- V2TaNbO8 (C222): r²SCAN (remark: doubtful: it includes the strain energy of another functional's geometry) ΔE_f -2.8 eV atom⁻¹
- Al1 In5 P6 (Pm, no. 6), Al_In^{×} defect (site 1 of 5), 24-atom host supercell: GGA-PBE mean radial displacement of the defect's first coordination shell (positive outward) -0.132 Å, max. displacement of host atoms 0.154 Å
- Al4 Cu1 Ru1 (P4/mmm, no. 123): SevenNet-0 (machine-learned potential) elastic tensor component C44 25.45 GPa
- brookite titania: Buckingham (force field) mean atomic volume 11 Å³ per atom [observed: volume = 10.72 Å³/atom (diffraction)]
- MgZnF4 (Cmmm), (100) surface, 13.4 Å film: GGA-PBE mean nearest-neighbour (NN) spacing 1.998 Å, film thickness t from the outermost nuclear positions 12.73 Å, minimum nearest-neighbour distance 1.914 Å
- vanadium tetrafluoride, O_F defect (1-fold site) in a sheet, O doping level: 6.25%: PBE+U (remark: doubtful) ionization potential (IP) 9.2 eV
- Br1 Cl1 In1 Tl1 (P4mm, no. 99): PBE0@PBE calculated energy band gap 3.0 eV
- Cd1 Hg1 S4 Zn2 (R3m, no. 160): MACE-MPA-0 (machine-learned potential) elastic tensor component C44 18.56 GPa, isotropic Poisson ratio (VRH) 0.332
- MoReS4 (Pm): vdW-DF-cx ΔE_f -0.8 eV atom⁻¹
- YRu3B2 (P6/mmm), P substituting for B, 16.7% P: GGA-PBE electronic DOS in a window of about ±0.4 eV centered on the Fermi energy 0.577 states/eV per atom
- Cd2 Hg3 Se1 Te4 (Imm2, no. 44), (100) surface, t_film = 6.8 Å: GGA-PBE E_vac − E_CBM 4.1 eV
- Co1 Ge2 Pt1 (Pmn21, no. 31): GGA-PBE calculated energy band gap 0.0 eV
- In3Ga3Sb2As4 (Cm), (010) surface, 12.8 Å film: GGA-PBEsol γ_surf 0.6 J m⁻²
- Ag1 Li1 (I41/amd, no. 141), (001) surface, t_film = 9.1 Å: PBE+D4 (remark: doubtful: it includes the strain energy of another functional's geometry) γ_surf 0.9 J m⁻²
- Re1 W1 (Cmmm, no. 65): WC electronic DOS in a window of about ±0.4 eV centered on the Fermi energy 0.827 states/eV per atom
- barium yttrium tantalate (Fm-3m, no. 225), (110) surface, t_film = 11.9 Å: r²SCAN γ_surf 1.5 J m⁻²